Calculated properties

manganese cobalt silicide Mn2Co3Si (space group P63/mmc)
functional: HSE12s
calculated band gap: 0.00 eV

intermetallic Re5Ag3 (space group Cmm2)
functional: r2SCAN
density of states within about 0.2 eV of the Fermi level: 0.718 states/eV per atom

intermetallic VCoCd2 (space group P4/mmm)
functional: r2SCAN
magnetic moment: 0.42 μB per atom

orthorhombic antimony triselenide, applied [001]–[010] shear of +3%
functional: HSE06+D3
mean distance to the nearest neighbour: 2.620 Å
shortest distance from Se to its first shell of neighbours: 2.580 Å
longest distance from Se to its first shell of neighbours: 2.790 Å

Fe2Si (diiron silicide) (space group P-3m1), +0.5% equibiaxial strain in (0001)
functional: MS1
remark: doubtful
magnetic moment: 0.67 μB per atom

Se1 Si1 Zn1 (space group P3m1)
functional: PBEsol
remark: without LO-TO splitting
highest zone-center phonon: 300 cm⁻¹

Cu1 Ir1 Mo4 Ta1 W1 (space group Pmm2), +3% equibiaxial strain in (010)
functional: HSE06
energy relative to the unstrained cell: 42.36 meV/atom
mean in-plane stress, positive in tension: 13.62 GPa

CdLi2SiTe4 (space group I-42m)
functional: r2SCAN
elastic Debye temperature: 177.1 K

rock-salt SrO (space group Fm-3m)
functional: HSE06
volume: 17.2 Å³ per atom
experiment: volume = 14.99 Å³/atom (diffraction)

Li2 S3 Si1 (space group Cmc21)
functional: BEEF-vdW
calculated smallest direct gap: 3.375 eV

TaNbCo5Ni (space group P4/mmm)
functional: PBEsol
formation energy: -0.26 eV per atom

sodium lutetium telluride NaLuTe2 (space group P-6m2)
functional: HSE06
calculated band gap: 0.00 eV